Calculated properties

rev-vdW-DF2 predicts that CSe (P2₁3) has a cell volume per atom of 23.2 A^3/atom.

PBEsol gives SnHgCl₆ (R3̄) a cell volume per atom of 25.0 A^3/atom.

HSE06 gives tantalum mononitride (P6̄2m) (at 2 GPa) a cell volume per atom of 11.2 A^3/atom. In the lab, TaN (P-62m) at ambient pressure shows a volume of 11.34 Å³/atom (diffraction).

SCAN+rVV10 gives GaInLi₂Se₄ (I4̄) (at 1.5 GPa) a cell volume per atom of 23.5 A^3/atom.

HISS predicts that NaSrRhF6 (P312) has a cell volume per atom of 15.1 A^3/atom.

PBEsol predicts that zinc molybdate (C2/c) has a cell volume per atom of 11.3 A^3/atom. Experiment gives ZnMoO4 (P-1) a volume of 14.27 Å³/atom (diffraction).

TM predicts that Pb₃La₆O₂ (I4/mmm) has a cell volume per atom of 29.1 A^3/atom.

r2SCAN+SOC predicts that Fr₂AsOCl₄F (I4mm) (-0.8% uniaxial strain along [001]) has a cell volume per atom of 29.5 A^3/atom.

PBEsol gives HgCdBe₂Te₄ (I4̄) a cell volume per atom of 27.3 A^3/atom.

optB88-vdW gives Al₃Cu₃Rh₂ (P6̄2m) a cell volume per atom of 13.9 A^3/atom.

rev-vdW-DF2 gives distrontium cuprate (Immm) a cell volume per atom of 14.6 A^3/atom. In experiments on Sr2CuO3 (Immm), the volume is 14.54 Å³/atom (diffraction).

PBEsol gives Al₂GaAs₃ (I4̄m2) a cell volume per atom of 22.8 A^3/atom.